BaCaSiS4 in P21/m, no. 11 / r²SCAN / electron effective mass m*: 0.80 m_0
NbZr2SiC4 in P3m1, no. 156 / GGA-PBEsol / lowest zone-center optical phonon frequency (negative if imaginary): 54.83 cm⁻¹
InAl3N4 in P3m1, no. 156, +1.6% biaxial strain in the (0001) plane / DFT-LDA / calculated Eg: 1.65 eV
Li2CS3 in P21/m, no. 11 / rVV10 (remark: without LO-TO splitting) / top zone-centre optical mode: 922 cm⁻¹
TaAu in P4/nmm, no. 129, on the lattice of TaPt / HSE / density of states within about 0.2 eV of the Fermi energy: 0.776 states/eV per atom / ⟨vF⟩: 3.741 10⁵ m/s
TaNb2MoP4 in P3m1, no. 156 / optB86b-vdW / V/N: 15.5 Å³ per atom
Ag2CuSbSe4 in I-4, no. 82 / GGA-PBEsol / Hill shear modulus: 14.58 GPa / isotropic Young's modulus in the Voigt–Reuss–Hill (VRH) scheme: 40.40 GPa / elastic stiffness coefficient c11: 71.78 GPa / elastic stiffness coefficient c12: 55.06 GPa / elastic stiffness coefficient c13: 52.72 GPa / elastic stiffness coefficient c33: 67.19 GPa
In3AlP2N2 in Cmm2, no. 35 / PET-OMAD-S (machine-learned potential) / V/N: 18.6 Å³ per atom
NaBiHf2O6 in Imm2, no. 44, +2% uniaxial strain along [001] / HSE / longest Bi–neighbour distance in the first coordination sphere: 2.783 Å / average Poisson strain: -0.443 %
YGa3N4 in Pmm2, no. 25 / r²SCAN / V/N: 12.8 Å³ per atom
Hf2TiGeO8 in Cmmm, no. 65 / r2SCAN+rVV10 / calculated minimum direct band gap: 2.104 eV
CoSi in C2/m, no. 12, on the lattice of PtSi / DFT-LDA / density of states within about 0.2 eV of the Fermi energy: 0.821 states/eV per atom / ⟨vF⟩: 3.408 10⁵ m/s
CoNi4Al5 in P4/mmm / LDA (VWN) / density of states within about 0.2 eV of the Fermi energy: 0.456 states/eV per atom
TaCo2As2 in P-3m1, no. 164 / PET-OMat-S (machine-learned potential) / heat of formation: -0.16 eV/atom
CsSnH in Ama2, no. 40 / HSE / calculated Eg: 1.08 eV
BaPd2Al in Pmmn, no. 59 / r²SCAN / electron-phonon interaction constant lambda: 0.238 / electron mean free path (EMFP) at room temperature: 13.09 nm
Au3Sn2Pb in R32, no. 155 / DFT-LDA / V/N: 22.8 Å³ per atom
Ti2NbMoN2 in P4mm, no. 99 / SevenNet-l3i5 (machine-learned potential) (remark: doubtful: it relaxed to a cell whose proportions differ from the given one's by over 8%) / maximum zone-centre vibrational frequency of the computational cell: 593.4 cm⁻¹ / TiMoN–TiNbN mixing energy (P4/nmm endmembers as reference): 78.78 meV per atom
Li2O in P42/mnm, +0.75% uniaxial strain along [100] / PET-MAD-S 1.6 (machine-learned potential) / V/N: 9.4 Å³ per atom [experiment: unstrained Li2O (Fm-3m): volume = 8.22 Å³/atom (diffraction)]
AlSe in Immm, no. 71 / HSE / calculated Eg: 0.00 eV
SiGeO4 in P1, +0.5% biaxial strain in the (100) plane / rigid-ion Morse (force field) / V/N: 13.5 Å³ per atom
PdNi2InSb in P3m1, no. 156, at 2.5 GPa / r²SCAN / density of states within about 0.2 eV of the Fermi energy: 0.505 states/eV per atom
YAgSi in P-62m / GGA-PBEsol (remark: doubtful) / phonon-limited basal-plane resistivity at room temperature: 86.64 μΩ cm / c-axis electron-phonon resistivity at room temperature: 34.62 μΩ cm / electron-phonon interaction constant lambda: 0.135 / electron mean free path (EMFP) at room temperature: 12.56 nm
ScNbS4 in C2/m, no. 12 / SCAN / calculated Eg: 0.76 eV
Cs2SrPb2Se4 in C2/m, no. 12, -0.5% biaxial strain in the (001) plane / DFT-LDA / V/N: 33.5 Å³ per atom
In2TeSe in Cm, no. 8 / evGW@r2SCAN / calculated Eg: 1.36 eV
V6Cu3Ag in Amm2, no. 38 / PET-OMat-S (machine-learned potential) / incompressibility: 157 GPa
SnSiGe2 in Pm, no. 6, -1% uniaxial strain along [010] / r²SCAN / V/N: 24.8 Å³ per atom
BaLaCd2Zn2 in P-3m1, no. 164 / GGA-PBEsol / density of states within about 0.2 eV of the Fermi energy: 0.882 states/eV per atom / Hill shear modulus: 13.89 GPa / isotropic Young's modulus in the Voigt–Reuss–Hill (VRH) scheme: 37.22 GPa / elastic stiffness coefficient c11: 83.86 GPa / elastic stiffness coefficient c12: 38.36 GPa / elastic stiffness coefficient c13: 19.34 GPa
Ag2AlGaS3Te in P1, no. 1 / r²SCAN / relative permittivity εr (electronic contribution, averaged over directions): 6.455 / directionally averaged long-wavelength refractive index: 2.541
Pd5Hg in Cmmm, no. 65, on the lattice of Pd5Zn / r²SCAN (remark: without LO-TO splitting) / top zone-centre optical mode: 232 cm⁻¹
Ba2CaRuO6 in I4/m, no. 87 / DFT-LDA (remark: not the ground state) / net magnetic moment μ: 0.15 μB per atom